Calculated properties

## Mg4InBi [P4/mmm]
r²SCAN results
volume-normalized absorption cross section of a small nanosphere in water (400–700 nm): 6.6 μm²/μm³
volume-normalized absorption cross section of a small nanosphere in water (700–1350 nm): 1.3 μm²/μm³

## Hf5Ir6Zn [Immm]
r²SCAN results
worst-axis ρ_0λ: 45.2 ×10⁻¹⁶ Ω m²

## Li3Ca2MoO6 [C2/m]
r²SCAN+U results
density of states effective mass for electrons: 13 m₀
conduction-band effective DOS at room temperature: 1.1e+21 cm^-3
splitting between the lowest CB and the next like-spin CB: 0.03 eV
m_h*: 40 m₀
effective hole mass for density of states calculations: 21 m₀
effective density of states for holes at room temperature: 2.5e+21 cm^-3

## Y5TeS4 [C2/m]
r²SCAN results
volume-normalized absorption cross section of a small nanosphere in water (400–700 nm): 50 μm²/μm³
volume-normalized absorption cross section of a small nanosphere in water (700–1350 nm): 5.9 μm²/μm³

## La2Rh2Si [C2/c]
r²SCAN results
ε_2^inter(0.5 eV): 48
ε_2^inter(0.75 eV): 44
ε_2^inter(1 eV): 39
ε_2^inter(1.25 eV): 29
ε_2^inter(1.5 eV): 24
ε_2^inter(2 eV): 20

## FePaV2O6 [P1]
r²SCAN+U results
hull distance: 132 meV per atom
D_calc: 6.86 g/cm3
spin-orbit-corrected formation energy per atom: -2.695 eV atom⁻¹

## ZrTiCo [P21/m]
r²SCAN results
principal component of the electric field gradient at the zirconium site: -8.14 ×10²¹ V/m²
asymmetry parameter η of the Zr EFG tensor: 0.20
Zr quadrupolar coupling magnitude: 34.7 MHz
highest ν_NQR(Zr): 10.3 MHz
principal component of the electric field gradient at the titanium site: -2.14 ×10²¹ V/m²
asymmetry parameter η of the Ti EFG tensor: 0.08

## C13H13BrN2O3 [P-1]
r²SCAN+rVV10 results
2p orbital population per C atom (occupied states): 2.7
centre of gravity of the occupied C 2p states with respect to the top of the valence band: -4.73 eV
1s orbital population per H atom (occupied states): 0.6
centre of gravity of the occupied H 1s states with respect to the top of the valence band: -5.16 eV
2p orbital population per O atom (occupied states): 4.3
centre of gravity of the occupied O 2p states with respect to the top of the valence band: -3.79 eV

## Cs2Mo3O9(TeO3) [P63]
r²SCAN results
atomic volume: 16.3 A^3/atom
measured: volume 16.10 Å³/atom (293 K, diffraction)

## Cd2SiS4 [I-42m]
r²SCAN+rVV10 shifted to the HSE06 gap results
photon energy at which the direct absorption coefficient reaches 1 μm⁻¹: 3.74 eV
calculated onset–gap separation (E_onset − E_gap): 0.45 eV
photon energy at which the direct absorption coefficient reaches 10 μm⁻¹: 4.40 eV
589 nm absorption coefficient due to k-conserving transitions: 0.00 per μm
ideal PCE at 0.5 μm absorber thickness (direct transitions only): 0.4 %

## Zr6Co16Al7 [Fm-3m]
r²SCAN results
4d orbital population per Zr atom (occupied states): 3.1
band center ε_4d − E_F of occupied Zr states: -2.09 eV
3d orbital population per Co atom (occupied states): 7.9
band center ε_3d − E_F of occupied Co states: -2.05 eV
3p orbital population per Al atom (occupied states): 2.6
band center ε_3p − E_F of occupied Al states: -3.24 eV

## LiSc2SbO6 [R3]
r²SCAN shifted to the HSE06 gap results
photon energy at which the direct absorption coefficient reaches 1 μm⁻¹: 5.73 eV
calculated onset–gap separation (E_onset − E_gap): 0.08 eV
photon energy at which the direct absorption coefficient reaches 10 μm⁻¹: 6.06 eV
589 nm absorption coefficient due to k-conserving transitions: 0.00 per μm
ideal PCE at 0.5 μm absorber thickness (direct transitions only): 0.0 %